Calculated properties

compound & space group & case & theory & remark & volume per atom [A^3/atom] & experiment \\
\hline
GeBi2S2Te2 & Cm & - & MACE-MPA-0 (machine-learned potential) & - & 31.2 & - \\
orthorhombic ordered Ta$_{1.5}$Nb$_{0.5}$O$_{5}$ & Amm2 & (001) biaxial strain, ε = +0.8% & SevenNet-l3i5 (machine-learned potential) & - & 18.1 & - \\
tetragonal In$_{2}$GaAs$_{3}$ & I$\bar{4}$m2 & - & SevenNet-0 (machine-learned potential) & - & 27.6 & - \\
rhombohedral BiSbSeTe$_{2}$ & R3m & (0001) biaxial strain, ε = -0.75% & PBE+D3(BJ) & - & 30.5 & - \\
hexagonal Ta$_{2}$Nb$_{2}$CN$_{3}$ & P$\bar{6}$m2 & (0001) biaxial strain, ε = +0.8% & SevenNet-l3i5 (machine-learned potential) & - & 11.2 & - \\
tetragonal FeCo$_{2}$NiSi$_{8}$ & P4/mmm & P = 4 GPa & r2SCAN & - & 12.5 & - \\
orthorhombic ZrTe$_{5}$ (zirconium pentatelluride) & Cmcm & - & PBE+D3(BJ) & - & 32.1 & - \\
orthorhombic CaTi$_{2}$O$_{4}$ & Cmcm & uniaxial strain ε = +0.8% along [010] & PBE & - & 10.9 & unstrained CaTi2O4 (Cmcm): volume 10.87 Å³/atom (diffraction) \\
HgTe & F-43m & +2.4% uniaxial strain along [001] & MACE-MPA-0+D3(BJ) (machine-learned potential) & - & 35.5 & unstrained HgTe (F-43m): volume 34.01 Å³/atom (diffraction) \\
cubic Ru$_{2}$Cu & Fm$\bar{3}$m & - & PET-OMat-S (machine-learned potential) & - & 15.0 & - \\
monoclinic ZrSiO$_{4}$ (zirconium(IV) silicate) & P2$_{1}$/m & - & PBEsol & - & 10.7 & ZrSiO4 (I41/amd): volume 10.97 Å³/atom (diffraction) \\
orthorhombic HfMoS$_{5}$ & Pmn2$_{1}$ & - & PBEsol & - & 25.2 & - \\
fluorite-type platinum dialuminide & Fm$\bar{3}$m & - & rSCAN & - & 17.2 & volume 17.20 Å³/atom (diffraction) \\
CuAu-ordered In$_{0.5}$Ga$_{0.5}$P & - & - & GFN1-xTB (tight binding) & - & 24.1 & - \\
Ba2SnTiO6 & Fm-3m & - & PBE & - & 13.8 & - \\
orthorhombic BaSrSnZrO$_{6}$ & Pmmm & - & PBEsol & - & 14.0 & - \\
2H-aluminum monophosphide & - & - & PBE & - & 20.9 & - \\
L12 Pt3Fe & Pm-3m & - & PET-OMat-S (machine-learned potential) & not the ground state & 14.9 & volume 14.42 Å³/atom (diffraction) \\
tetragonal Hf$_{5}$SiN$_{8}$ & I$\bar{4}$ & P = 4 GPa & PBE & - & 12.7 & - \\
trigonal VNbN$_{2}$ & P3m1 & P = 3 GPa & CHGNet 0.3.0 (machine-learned potential) & doubtful: it relaxed to a cell whose proportions differ from the given one's by over 8% & 11.9 & - \\
TaBi2SbO10 & P4mm & - & PBEsol & - & 20.8 & - \\
trigonal Ni$_{4}$Cu$_{5}$Sn$_{3}$ & P3m1 & - & PBE & - & 13.8 & - \\
NiAuSi4 & P4/mmm & at 6 GPa & PBE & - & 15.1 & - \\
orthorhombic Cd$_{4}$Fe$_{4}$CO & Pmmm & - & PBEsol & - & 15.4 & - \\
dhcp aluminium & - & - & PBEsol & - & 16.2 & Al (Fm-3m): volume 16.60 Å³/atom (diffraction) \\
Ge4SSe3 & Pmc21 & - & rev-vdW-DF2 & - & 22.8 & - \\
ZrNbP & Pnma & +2.4% biaxial strain in the (001) plane & PET-MAD-S 1.6 (machine-learned potential) & - & 17.7 & unstrained ZrNbP (Pnma): volume 17.08 Å³/atom (diffraction) \\
rhombohedral Al$_{2}$NP & R3m & uniaxial strain ε = -3% along [1$\bar{1}$00] & MACE-MPA-0 (machine-learned potential) & - & 15.0 & - \\
GaN & P-6m2 & - & GFN1-xTB (tight binding) & - & 11.7 & GaN (P63mc): volume 11.52 Å³/atom (diffraction) \\
hexagonal SnZnO$_{2}$ & P$\bar{6}$m2 & - & r2SCAN & - & 15.2 & - \\
orthorhombic NiCu$_{3}$ & Cmmm & (100) biaxial strain, ε = +2.4% & PBE & - & 12.0 & - \\
Sc2AlGaN4 & Cm & - & PBE & - & 10.4 & - \\